Within Stillinger-Weber (force field), Cd2SSe (space group P3m1) (at 2 GPa) is found to have a volume of 25 Å3/atom.
Within PBE, beta-germanium monotelluride is found to have a volume of 27 Å3/atom. In experiments on it, the volume is 26.81 Å³/atom (diffraction).
aluminum antimonide (AlSb) was studied in PBE, where its volume equals 30 Å3/atom. As measured, it has a volume of 28.86 Å³/atom (diffraction).
Within PBE, Hf2ZrTiN4 (space group Pmm2) ((001) plane strained biaxially by -1%) is found to have a volume of 11 Å3/atom.
Sn3Si7 (space group R3m) was studied in PET-MAD-S 1.6 (machine-learned potential), where its volume equals 24 Å3/atom.
Within PBEsol, Ba4Ti3O10 (space group Cmce) is found to have a volume of 14 Å3/atom.
Within PBEsol, Ru3Cu4Al3 (space group Pm) (at 5 GPa) is found to have a volume of 12 Å3/atom.
ZnHgSSe (space group R3m) (-1% [11-20] uniaxial strain) was studied in Stillinger-Weber (force field), where its volume equals 24 Å3/atom.